[r2SCAN+D4] Cd2HgSe3 (Imm2): theoretical band gap = 0.43 eV
[DFT-HSE06] BaAl2B2O7 (R32, #155), in the BaSb2B2O7 lattice: theoretical band gap = 4.16 eV [lab value: unstrained BaAl2B2O7 (R32): optical gap 6.19 eV]
[DFT-HSE06] famatinite Cu3SbS4 (I-42m, #121), under uniaxial strain of +2% in the [100] direction, other dimensions fixed (remark: doubtful): theoretical band gap = 0.79 eV [lab value: unstrained Cu3SbS4 (famatinite, I-42m): band gap 0.74 eV (298 K)]
[DFT-HSE06] Mo2Si (P4/nmm, #129), in the Ti2Si lattice: theoretical band gap = 0.00 eV
[DFT-HSE06] CdSe (R3m), on the lattice of CdS: theoretical band gap = 1.89 eV [lab value: unstrained CdSe (P63mc): band gap 1.7 eV (bulk)]
[DFT-HSE06] MgCdZnSe3 (Cm): theoretical band gap = 2.35 eV
[GFN1-xTB (tight binding)] SnSi13 (R3m, #160) (remark: doubtful: so small a gap may close between the k-points): theoretical band gap = 0.07 eV
[TM] In2Ga3P2Sb3 (R3m), on the lattice of In2Ga3P2As3: theoretical band gap = 0.00 eV